Computed values

We ran HSE06 on C3N3Ta2Ti4 in P3m1, no. 156 and found that its cell volume per atom is 10 Å³/atom.

When CdIn2Se4 in I422 is calculated with r2SCAN, the cell volume per atom is 27 Å³/atom.

When Hf3O8Pb in Immm, no. 71 is calculated with SCAN+rVV10, the cell volume per atom is 13 Å³/atom.

We ran rVV10 on mercury monoxide in P3221, no. 154 and found that its cell volume per atom is 17 Å³/atom. In experiments on HgO (Imm2), the volume is 16.13 Å³/atom (diffraction).

We ran PET-OMat-S+D3(BJ) (machine-learned potential) on BaCa2P2 in P-3m1, no. 164 and found that its cell volume per atom is 30 Å³/atom.

When ordered Cd0.25Zn0.75Se0.75Te0.25 in Cm, no. 8 (+1.5% strain applied along the [001] axis) is calculated with PBEsol, the cell volume per atom is 25 Å³/atom.

We ran PBEsol on N6Ti5Zr in P-3m1, no. 164 and found that its cell volume per atom is 10 Å³/atom.

When CaLa2O6Ti in R-3, no. 148 is calculated with SevenNet-0 (machine-learned potential), the cell volume per atom is 14 Å³/atom.